DFT results

Compound; Space group; Case; Functional; Remark; Result; expt.
(100) Pb3Se2Te surface; Immm; t_film = 8.9 Å; DFT (PBE); -; "average nearest-neighbor distance 2.924 Å; slab thickness between the outermost nuclei 7.057 Å; shortest interatomic distance 2.876 Å"; -
tantalum niobium carbide (TaNb2C3); P2/m; neutral H_i, periodic cell with 24 atoms; DFT (PBE); -; density of states within about 0.4 eV of the Fermi energy 0.307 states/eV per atom; -
LiAgF2; R-3m; (10-10) surface, 3.4 Å film; revPBE+D3(BJ); doubtful: it includes the strain energy of another functional's geometry; surface energy 1.14 J/m^2; -
ordered MoSSe0.5Te0.5; Cm; two-dimensional crystal, 1-layer slab; HSE06@PBE; doubtful; VBM depth below vacuum 5.02 eV; -
cobalt titanium fluoride (CoTiF6); Fm-3m; neutral V_Co, periodic cell with 32 atoms; DFT (r2SCAN); not the ground state; "density of states within about 0.4 eV of the Fermi energy 0.257 states/eV per atom; DOS spin polarization near EF -99.99 %; total spin magnetic moment of the cell 11 Bohr magnetons; largest atomic spin magnetic moment 2.976 Bohr magnetons"; -
L12 LiAl3; -; -; LDA (VWN); -; "density of states within about 0.2 eV of the Fermi energy 0.314 states/eV per atom; average band velocity magnitude at EF 11.98 10⁵ m/s"; -
ordered In0.25Al0.5Ga0.25As0.75Sb0.25; Cm; -; DFT (PBEsol); -; ΔEf -0.24 eV/atom; -
sodium aluminum oxide (Na7Al3O8); P-1; neutral V_Al (site 1 of 3), periodic cell with 36 atoms; DFT (r2SCAN); -; "total spin magnetic moment of the cell 3 Bohr magnetons; largest atomic spin magnetic moment 0.846 Bohr magnetons"; -
PtAgCuZn; Pmm2; (110) surface, 11.2 Å film; DFT (r2SCAN); -; "average nearest-neighbor distance 2.601 Å; slab thickness between the outermost nuclei 9.325 Å; shortest interatomic distance 2.558 Å"; -
cadmium chloride (CdCl2); -; Br_Cl in a sheet, site fraction 1/24; rev-vdW-DF2; -; E_vac − E_CBM 4.27 eV; -
InGa3O6; Cm; P substituting for O (site 6 of 6), 1 in 18; SevenNet-l3i5 (machine-learned potential); -; energy of substitution 4.40 eV; -
CuAu-ordered In0.5Ga0.5P; P-4m2; neutral F_i, 32-atom supercell, referenced to the pure elements; SevenNet-0 (machine-learned potential); -; E_form -1.14 eV; -
(10-10) hexagonal NiTe surface; -; t_film = 13.8 Å; DFT (PBEsol); -; "average nearest-neighbor distance 2.586 Å; shortest interatomic distance 2.529 Å"; -
(001) orthorhombic LiMgN surface; -; t_film = 7.5 Å; DFT (PBEsol); -; theoretical smallest direct gap 0.451 eV; bulk LiMgN (alloy, Fm-3m): band gap 3.3 eV
strontium chloride (SrCl2); Pnnm; Br_Cl, site fraction 1/16; HSE06@PBE; -; "theoretical maximum bandgap in the neighbourhood of the Fermi energy 6.381 eV; theoretical ε(lowest unoccupied) − ε(highest occupied) 6.381 eV"; undoped SrCl2 (Fm-3m): band gap 7.5 eV
4H hexagonal Ag; -; -; PET-OMat-S (machine-learned potential); -; cell volume per atom 17.8 Å3/atom; volume 18.04 Å³/atom (diffraction)
indium gallium phosphide (InGa2P3); I-4m2; neutral O_i, 30-atom supercell, referenced to the pure elements; DFT (LDA); doubtful: it includes the strain energy of another functional's geometry; E_form -1.79 eV; -
SiO2; P1; neutral Li_i, periodic cell with 24 atoms; DFT (PBEsol); -; maximum displacement of a host atom from its unrelaxed position 0.169 Å; -
Ge2Sb2Se5; P-3m1; two-dimensional crystal, 1-layer slab; HSE06@PBE; -; VBM depth below vacuum 5.40 eV; -
Co-Cu-Ga compound CoCuGa3; P3m1; (11-20) slab, t_film = 4.1 Å; DFT (PBEsol); doubtful: it includes the strain energy of another functional's geometry; surface energy 1.34 J/m^2; -
CoCu; P-3m1; (10-10) surface, 8.6 Å film; DFT (PBEsol); -; "density of states within about 0.2 eV of the Fermi energy 0.694 states/eV per atom; DOS spin polarization near EF -50.72 %; largest atomic spin magnetic moment 1.703 Bohr magnetons"; -
MgSiO3; C2/m; -; revPBE+D3(BJ); -; CBM effective mass 0.39 mₑ; -
Mg3As2P4; P-43m; -; WC; -; ΔEf -0.07 eV/atom; -
scheelite-type PbWO4; I41/a; (001) surface, 5.8 Å film; PET-OMat-S (machine-learned potential); -; surface energy 0.19 J/m^2; -
palladium platinum chloride (PdPtCl4); Pc; two-dimensional crystal, 1-layer slab; PBE+D3(BJ); doubtful; VBM depth below vacuum 6.31 eV; -
Si3C; P3m1; -; DFT (PBE); -; "unit cell dimension a 3.416 Å; unit-cell parameter c 5.909 Å; calculated density 2.677 g/cm³; average nearest-neighbor distance 2.037 Å; shortest interatomic distance 1.930 Å"; -
alpha-Sn; Fd-3m; -; DFT (PBEsol); doubtful; density of states within about 0.2 eV of the Fermi energy 0.069 states/eV per atom; -
W-Mo compound W5Mo; Cmmm; (010) slab, t_film = 4.5 Å; DFT (PBE); -; "average nearest-neighbor distance 2.602 Å; slab thickness between the outermost nuclei 2.091 Å; shortest interatomic distance 2.569 Å"; -
indium aluminum phosphide (In5AlP6); P-4m2; -; DFT (PBE); -; "theoretical maximum bandgap in the neighbourhood of the Fermi energy 0.745 eV; theoretical ε(lowest unoccupied) − ε(highest occupied) 0.745 eV"; -
TaTi2SnSe8; P2/m; neutral Li interstitial, 24-atom cell, from the pure elements; SevenNet-0 (machine-learned potential); doubtful: it includes the strain energy of another functional's geometry; E_form -1.51 eV; -
(11-20) B2NP surface; R3m; t_film = 8.7 Å; DFT (PBEsol); -; E_vac − E_CBM 4.70 eV; -
(10-10) MgZn2-type HfAl2 surface; -; t_film = 9.0 Å; PET-MAD-S 1.6 (machine-learned potential); -; surface energy 1.88 J/m^2; -